First-principles data

Task: estimate the SevenNet-l3i5+D3(BJ) (machine-learned potential) result for Br1 I5 La2 (Amm2).
Answer: mean atomic volume 37 Å³ per atom

Task: estimate the HSE06 result for In1 Pt2 Sc1 (P6₃/mmc).
Answer: calculated band-gap energy 0.0 eV

Q: What does optB88-vdW give for Cu3 S4 Zr1 (P4̄3m) (remark: doubtful: the average over energy may be far from the value at the Fermi level itself, and can even change the other way)?
A: The near-Fermi-level density of states (DOS, window half-width ≈ 0.2 eV) is 1.038 states/eV per atom.

Task: estimate the HSE06 result for Au1 Ge1 Te4 (C2/m) (+2.4% (010) biaxial strain, out-of-plane dimension fixed).
Answer: near-Fermi-level density of states (DOS, window half-width ≈ 0.2 eV) 0.376 states/eV per atom, elastic strain energy 7.056 meV/atom and mean in-plane stress σ_∥ (positive = tensile) 1.481 GPa

Task: estimate the rSCAN result for Mo1 Ni3 (Pm3̄n).
Answer: enthalpy of formation 0.0 eV per atom

Q: What does HSE06 give for Mg3TiAg4 (P4/mmm)?
A: The near-Fermi-level density of states (DOS, window half-width ≈ 0.2 eV) is 0.458 states/eV per atom, the shear modulus (VRH average) is 33.57 GPa, the polycrystalline Young's modulus (Hill) is 87.65 GPa, the c11 is 139.6 GPa, the c12 is 24.62 GPa and the c13 is 63.21 GPa.

Task: estimate the optB88-vdW result for Zr2Si (I4/mcm).
Answer: mean atomic volume 20 Å³ per atom
When it is measured, the volume is 19.29 Å³/atom (diffraction).

Task: estimate the r²SCAN+SOC result for Ba1 Ca1 In2 Zn2 (P3̄m1).
Answer: near-Fermi-level density of states (DOS, window half-width ≈ 0.2 eV) 0.382 states/eV per atom

Task: estimate the r2SCAN result for Ti4Ni4In2BiSb (I-4) (-1.5% biaxial strain in the (001) plane, other dimensions held).
Answer: elastic strain energy 7.919 meV/atom and mean in-plane stress σ_∥ (positive = tensile) -5.030 GPa

Q: What does rev-vdW-DF2 give for Ba1 Ga2 O4 (C2) (remark: doubtful: it includes the strain energy of another functional's geometry)?
A: The enthalpy of formation is -2.4 eV per atom.

Q: What does PBEsol give for Mo4 Ti1 (R3̄m) (in the CrMo₄ lattice)?
A: The wavenumber of the lowest-lying optical phonon at the Brillouin zone centre (negative if imaginary) is 217.3 cm-1.

Q: What does PBEsol give for O4 Pt1 Se1 (I4̄) (remark: doubtful)?
A: The relative permittivity ε_r (electronic contribution, averaged over directions) is 7.212 and the mean long-wavelength refractive index is 2.686.

Task: estimate the LDA result for Ba1 Mg1 Pt2 Zn1 (I4̄m2).
Answer: enthalpy of formation -0.7 eV per atom

Q: What does rev-vdW-DF2 give for Ba1 Mg1 Na2 (Fm3̄m) (in the BaCa₂Mg lattice)?
A: The near-Fermi-level density of states (DOS, window half-width ≈ 0.2 eV) is 0.838 states/eV per atom and the ⟨v_F⟩ is 4.240 10⁵ m/s.

Task: estimate the PBEsol result for TbCo2B2 (I4/mmm) (remark: not the ground state).
Answer: total magnetic moment per atom 1.2 μ_B/atom

Task: estimate the r²SCAN+rVV10 result for InGaAs2 (Cm) (+1.5% biaxial strain in the (001) plane).
Answer: elastic strain energy 3.960 meV/atom and mean in-plane stress σ_∥ (positive = tensile) 1.643 GPa

Task: estimate the HSE06 result for Br2 Cs2 H4 K3 Na1 (Amm2).
Answer: effective mass of electrons 0.54 m_0

Q: What does GW (G₀W₀@r²SCAN) give for ZnS (P6222)?
A: The calculated band-gap energy is 2.6 eV.
Measurements on ZnS (zincblende, F-43m) find a band gap of 3.8 eV (direct).

Q: What does r2SCAN give for KMg2BO3Br2 (R32)?
A: The calculated density is 2.443 g cm⁻³, the avg. NN distance r_NN is 1.969 Å, the length of lattice vector a is 4.957 Å, the unit-cell parameter c is 29.35 Å and the mean Mg–neighbor distance (3 nearest neighbors) is 1.949 Å.

Task: estimate the HSE06 result for Cr1 N1 Ti2 (R3̄m) (remark: doubtful; without LO-TO splitting).
Answer: highest Γ-point phonon frequency 591 cm-1

Q: What does optB86b-vdW give for Cl6 Mo1 (P3̄1m)?
A: The mean atomic volume is 24 Å³ per atom.

Q: What does MACE-MPA-0 (machine-learned potential) give for Ag2CdGeSeTe3 (Cm) (+1% uniaxial strain along [100])?
A: The wavenumber of the lowest-lying optical phonon at the Brillouin zone centre (negative if imaginary) is 31.70 cm-1.

Q: What does r²SCAN+D3(BJ) give for Ga1 In1 Se2 (P3m1) (at 1.5 GPa)?
A: The wavenumber of the lowest-lying optical phonon at the Brillouin zone centre (negative if imaginary) is 23.84 cm-1.

Task: estimate the r2SCAN result for Al1 As6 B2 Ga1 In2 (P1) (in the In₂AlGaB₂P₆ lattice) (remark: without LO-TO splitting).
Answer: highest Γ-point phonon frequency 701 cm-1

Q: What does HSE06 give for Mg3 S1 Se2 (Immm)?
A: The calculated direct gap E_g,dir is 2.902 eV.

Task: estimate the HISS result for Al2 Cr1 Zn1 (I4̄m2) (remark: doubtful: a missing or small moment may come from starting with too little spin, or none).
Answer: c33 282.9 GPa and c44 120.0 GPa

Q: What does PBEsol give for Al2 O4 Sr1 (P2₁/m)?
A: The mean atomic volume is 11 Å³ per atom.
As measured, Al2 O4 Sr1 (P21) has a volume of 13.71 Å³/atom (diffraction).

Task: estimate the MACE-MPA-0+D3(BJ) (machine-learned potential) result for InBPSb (R3m).
Answer: c44 21.82 GPa, VRH Poisson's ratio 0.326, empirically estimated Vickers hardness 4.394 GPa, aggregate compressional wave velocity V_P 4.591 km/s, transverse elastic wave velocity in the polycrystal 2.331 km/s and Debye temperature (elastic) 279.4 K

Q: What does optB88-vdW give for Ga1 In1 Lu2 N4 (Amm2)?
A: The mean atomic volume is 15 Å³ per atom.

Task: estimate the PBEsol result for Ca6 S5 Se1 (C2/m).
Answer: directional harmonic mean hole mass ⟨1/m_h*⟩⁻¹ 0.458 m_0, shear modulus (VRH average) 40.61 GPa, polycrystalline Young's modulus (Hill) 99.32 GPa, highest Γ-point phonon frequency of the simulation cell 274.1 cm-1, VRH Poisson's ratio 0.223 and aggregate compressional wave velocity V_P 6.257 km/s

Task: estimate the PBEsol result for Cu2 Mg3 Rh1 (P3̄m1).
Answer: (ρλ)_c 8.791 10⁻¹⁶ Ω m²

Task: estimate the r2SCAN result for YScP2 (R-3m).
Answer: c33 167.4 GPa, c44 77.01 GPa, VRH Poisson's ratio 0.219, aggregate compressional wave velocity V_P 6.857 km/s, transverse elastic wave velocity in the polycrystal 4.113 km/s and Debye temperature (elastic) 492.1 K